Computed values

| Crystal | Symmetry | Theory | Remark | Result | lab value |
|---|---|---|---|---|---|
| zinc-blende ZnS | - | DFT-LDA | - | VRH shear modulus G 37.43 GPa; Hill-averaged Young's modulus 98.14 GPa; elastic stiffness c11 116.7 GPa; elastic stiffness c12 71.44 GPa; elastic stiffness c44 52.43 GPa | shear modulus = 32.3 GPa (sphalerite, isotropic polycrystalline average), Young's modulus = 74.5 GPa (Cleartran), C11 = 102 GPa (cubic), C12 = 64.75 GPa (cubic, single crystal, 293 K), C44 = 46.13 GPa (β, single crystal) |
| cubic calcium hexaboride | Pm-3m, no. 221 | GGA-PBEsol | - | VRH shear modulus G 83.95 GPa; Hill-averaged Young's modulus 212.8 GPa; elastic stiffness c11 440.6 GPa; elastic stiffness c12 8.76 GPa; elastic stiffness c44 39.07 GPa; ν_VRH 0.268 | Young's modulus = 451.11 GPa (293 K) |
| trigonal AlGa2N3 | P3m1, no. 156 | MACE-MPA-0+D3(BJ) (machine-learned potential) | - | VRH shear modulus G 102.1 GPa; Hill-averaged Young's modulus 255.6 GPa; elastic stiffness c11 342.1 GPa; elastic stiffness c12 101.8 GPa; elastic stiffness c13 68.06 GPa; elastic stiffness c33 384.6 GPa | - |
| LuGaAl2O6 | R3 | MACE-MPA-0 (machine-learned potential) | - | VRH shear modulus G 89.59 GPa; Hill-averaged Young's modulus 232.5 GPa; elastic stiffness c11 347.3 GPa; elastic stiffness c12 164.4 GPa; elastic stiffness c13 107.7 GPa; elastic stiffness c33 289.7 GPa | - |
| orthorhombic AlGa2In3Sb6 | C222, no. 21 | PET-OMAD-S (machine-learned potential) | - | VRH shear modulus G 23.21 GPa; Hill-averaged Young's modulus 59.12 GPa; ν_VRH 0.273; Vickers hardness H_V from an empirical formula 3.505 GPa; polycrystalline longitudinal elastic wave velocity v_l 3.699 km s⁻¹; isotropic aggregate V_S 2.066 km s⁻¹ | - |
| Zr3V2CN4 | R-3m | PET-OMat-S (machine-learned potential) | - | VRH shear modulus G 132.5 GPa; Hill-averaged Young's modulus 335.0 GPa; elastic stiffness c11 401.9 GPa; elastic stiffness c12 150.2 GPa; elastic stiffness c13 152.5 GPa; elastic stiffness c33 415.2 GPa | - |
| cuprite (cuprous oxide) | - | RPBE+D3 | - | VRH shear modulus G 5.30 GPa; Hill-averaged Young's modulus 15.61 GPa; elastic stiffness c11 104.9 GPa; elastic stiffness c12 97.11 GPa; elastic stiffness c44 6.50 GPa | shear modulus = 10.3 GPa (Cu2O type, 293 K, Hill average from single-crystal elastic constants, ultrasonic pulse), Young's modulus = 30.12 GPa, C11 = 126.1 GPa (cuprite, 293 K), C12 = 105 GPa, C44 = 10.9 GPa (4 K, ultrasonic pulse echo) |
| rhombohedral Pb4S2SeTe | R3m, no. 160 | MACE-MPA-0 (machine-learned potential) | - | VRH shear modulus G 21.76 GPa; Hill-averaged Young's modulus 56.07 GPa; elastic stiffness c11 71.50 GPa; elastic stiffness c12 26.50 GPa; elastic stiffness c13 34.60 GPa; elastic stiffness c33 62.46 GPa | - |
| NaTa2O5 | Cmmm | MACE-MPA-0 (machine-learned potential) | - | VRH shear modulus G 63.65 GPa; Hill-averaged Young's modulus 170.3 GPa; Γ-point frequency of the computational cell's topmost phonon branch 623.7 1/cm; ν_VRH 0.338; polycrystalline longitudinal elastic wave velocity v_l 5.817 km s⁻¹; isotropic aggregate V_S 2.880 km s⁻¹ | - |
| rhombohedral BiSbSe2Te | R3m, no. 160 | PET-OMat-S+D3(BJ) (machine-learned potential) | - | VRH shear modulus G 16.71 GPa; Hill-averaged Young's modulus 42.52 GPa; elastic stiffness c11 65.18 GPa; elastic stiffness c12 20.32 GPa; elastic stiffness c13 22.65 GPa; elastic stiffness c33 33.00 GPa | - |
| L12 GeNi3 | Pm-3m, no. 221 | PET-OMat-S (machine-learned potential) | - | VRH shear modulus G 87.77 GPa; Hill-averaged Young's modulus 228.1 GPa; elastic stiffness c11 275.0 GPa; elastic stiffness c12 147.1 GPa; elastic stiffness c44 108.5 GPa; ν_VRH 0.300 | C11 = 263 GPa (L12), C12 = 143 GPa (L12), C44 = 103 GPa (L12) |
| trigonal HfS5SeZr2 | P3m1, no. 156 | PET-OMat-S+D3(BJ) (machine-learned potential) | - | VRH shear modulus G 28.06 GPa; Hill-averaged Young's modulus 68.59 GPa; elastic stiffness c11 129.2 GPa; elastic stiffness c12 30.14 GPa; elastic stiffness c13 10.67 GPa; elastic stiffness c33 51.54 GPa | - |
| trigonal Cd2SeTe | P3m1, no. 156 | MACE-MPA-0 (machine-learned potential) | - | VRH shear modulus G 12.62 GPa; Hill-averaged Young's modulus 33.90 GPa; elastic stiffness c11 54.41 GPa; elastic stiffness c12 29.99 GPa; elastic stiffness c13 23.16 GPa; elastic stiffness c33 62.48 GPa | - |
| tetragonal HfRu2Si2Sr | P4mm, no. 99 | MACE-MPA-0 (machine-learned potential) | - | VRH shear modulus G 40.64 GPa; Hill-averaged Young's modulus 105.7 GPa; elastic stiffness c11 169.9 GPa; elastic stiffness c12 71.32 GPa; elastic stiffness c13 61.87 GPa; elastic stiffness c33 99.02 GPa | - |
| monoclinic Hf4O10Ti | C2/m, no. 12 | MACE-MPA-0 (machine-learned potential) | - | VRH shear modulus G 105.6 GPa; Hill-averaged Young's modulus 277.3 GPa; ν_VRH 0.313; polycrystalline longitudinal elastic wave velocity v_l 6.346 km s⁻¹; isotropic aggregate V_S 3.311 km s⁻¹; Debye temperature derived from elastic moduli 502.1 K | - |
| monoclinic Hf2PtS8Sn | P2/m, no. 10 | PET-OMAD-S+D3(BJ) (machine-learned potential) | - | VRH shear modulus G 32.02 GPa; Hill-averaged Young's modulus 78.82 GPa; ν_VRH 0.231 | - |
| monoclinic LaO7ScSi2 | C2, no. 5 | MACE-MPA-0 (machine-learned potential) | - | VRH shear modulus G 57.00 GPa; Hill-averaged Young's modulus 149.6 GPa; ν_VRH 0.312; polycrystalline longitudinal elastic wave velocity v_l 7.165 km s⁻¹; isotropic aggregate V_S 3.743 km s⁻¹; Debye temperature derived from elastic moduli 529.4 K | - |
| tetragonal Bi4CaCr2Sr | P4mm, no. 99 | SevenNet-0 (machine-learned potential) | not the ground state | VRH shear modulus G 12.11 GPa; Hill-averaged Young's modulus 32.23 GPa; elastic stiffness c11 53.38 GPa; elastic stiffness c12 36.91 GPa; elastic stiffness c13 21.86 GPa; elastic stiffness c33 34.30 GPa | - |
| rhombohedral Ag2NbO6Ta | R-3, no. 148 | MACE-MPA-0+D3(BJ) (machine-learned potential) | - | VRH shear modulus G 68.95 GPa; Hill-averaged Young's modulus 183.5 GPa; elastic stiffness c11 288.7 GPa; elastic stiffness c12 121.0 GPa; elastic stiffness c13 136.3 GPa; elastic stiffness c33 258.3 GPa | - |
| orthorhombic IrPS | Pmn21, no. 31 | PET-MAD-S 1.6+D3(BJ) (machine-learned potential) | - | VRH shear modulus G 112.5 GPa; Hill-averaged Young's modulus 282.7 GPa; ν_VRH 0.256; polycrystalline longitudinal elastic wave velocity v_l 6.142 km s⁻¹; isotropic aggregate V_S 3.517 km s⁻¹; Debye temperature derived from elastic moduli 466.2 K | - |
| orthorhombic AlGa2InSb4 | Pmm2, no. 25 | SevenNet-0 (machine-learned potential) | - | VRH shear modulus G 14.60 GPa; Hill-averaged Young's modulus 39.19 GPa; ν_VRH 0.342; Vickers hardness H_V from an empirical formula 2.205 GPa; polycrystalline longitudinal elastic wave velocity v_l 3.477 km s⁻¹; isotropic aggregate V_S 1.704 km s⁻¹ | - |
| NaCl-type tin telluride | - | SCAN | - | VRH shear modulus G 28.62 GPa; Hill-averaged Young's modulus 70.37 GPa; elastic stiffness c11 125.8 GPa; elastic stiffness c12 2.10 GPa; elastic stiffness c44 16.09 GPa; ν_VRH 0.229 | shear modulus = 20.8 GPa (isotropic average of measured elastic constants), Young's modulus = 51.2 GPa (ultrasonic pulse echo), C11 = 109.3 GPa (298 K), C12 = 7.5 GPa (298 K), C44 = 9.7 GPa (single crystal), Poisson's ratio = 0.267 (isotropic average of measured elastic constants) |
| rhombohedral AlAs5B4 | R3m, no. 160 | PET-MAD-S 1.6 (machine-learned potential) | - | VRH shear modulus G 87.92 GPa; Hill-averaged Young's modulus 207.8 GPa; elastic stiffness c11 223.9 GPa; elastic stiffness c12 38.15 GPa; elastic stiffness c13 45.15 GPa; elastic stiffness c33 281.7 GPa | - |
| RbKLa2Se4 | C2/m | PET-OMat-S+D3(BJ) (machine-learned potential) | - | VRH shear modulus G 20.07 GPa; Hill-averaged Young's modulus 50.42 GPa; ν_VRH 0.256; polycrystalline longitudinal elastic wave velocity v_l 3.647 km s⁻¹; isotropic aggregate V_S 2.088 km s⁻¹; Debye temperature derived from elastic moduli 216.7 K | - |
| rhombohedral Bi3SbSe6 | R3m, no. 160 | DFT-LDA | - | VRH shear modulus G 28.86 GPa; Hill-averaged Young's modulus 71.85 GPa; elastic stiffness c11 99.39 GPa; elastic stiffness c12 27.90 GPa; elastic stiffness c13 30.55 GPa; elastic stiffness c33 57.84 GPa | - |
| rhombohedral C5GeSi4 | R3m, no. 160 | PET-MAD-S 1.6 (machine-learned potential) | - | VRH shear modulus G 171.3 GPa; Hill-averaged Young's modulus 400.8 GPa; elastic stiffness c11 467.3 GPa; elastic stiffness c12 93.21 GPa; elastic stiffness c13 49.99 GPa; elastic stiffness c33 501.3 GPa | - |
| tetragonal Ba2O6RuTi | P4/mmm, no. 123 | SevenNet-l3i5 (machine-learned potential) | - | VRH shear modulus G 82.24 GPa; Hill-averaged Young's modulus 209.9 GPa; elastic stiffness c11 252.3 GPa; elastic stiffness c12 114.5 GPa; elastic stiffness c13 103.4 GPa; elastic stiffness c33 259.0 GPa | - |
| tetragonal N2ScY | P4/mmm, no. 123 | PET-OMat-S (machine-learned potential) | - | VRH shear modulus G 130.3 GPa; Hill-averaged Young's modulus 311.3 GPa; elastic stiffness c11 344.6 GPa; elastic stiffness c12 76.66 GPa; elastic stiffness c13 86.96 GPa; elastic stiffness c33 340.5 GPa | - |
| orthorhombic AsBa2Li2P | Pmm2, no. 25 | PET-MAD-S 1.6 (machine-learned potential) | - | VRH shear modulus G 23.67 GPa; Hill-averaged Young's modulus 58.42 GPa; ν_VRH 0.234; polycrystalline longitudinal elastic wave velocity v_l 4.052 km s⁻¹; isotropic aggregate V_S 2.388 km s⁻¹; Debye temperature derived from elastic moduli 264.9 K | - |
| trigonal Hf2NbO6 | P-3m1, no. 164 | MACE-MPA-0 (machine-learned potential) | - | VRH shear modulus G 101.1 GPa; Hill-averaged Young's modulus 269.9 GPa; elastic stiffness c11 414.0 GPa; elastic stiffness c12 180.4 GPa; elastic stiffness c13 234.0 GPa; elastic stiffness c33 324.6 GPa | - |
| Ga5Al3Se8 | P3m1 | MACE-MPA-0+D3(BJ) (machine-learned potential) | - | VRH shear modulus G 20.75 GPa; Hill-averaged Young's modulus 52.40 GPa; elastic stiffness c11 88.47 GPa; elastic stiffness c12 28.48 GPa; elastic stiffness c13 15.50 GPa; elastic stiffness c33 51.12 GPa | - |
| tetragonal Cr2FeMn | P4/mmm, no. 123 | PET-OMat-S (machine-learned potential) | - | VRH shear modulus G 75.66 GPa; Hill-averaged Young's modulus 195.8 GPa; elastic stiffness c11 240.6 GPa; elastic stiffness c12 121.6 GPa; elastic stiffness c13 126.5 GPa; elastic stiffness c33 201.1 GPa | - |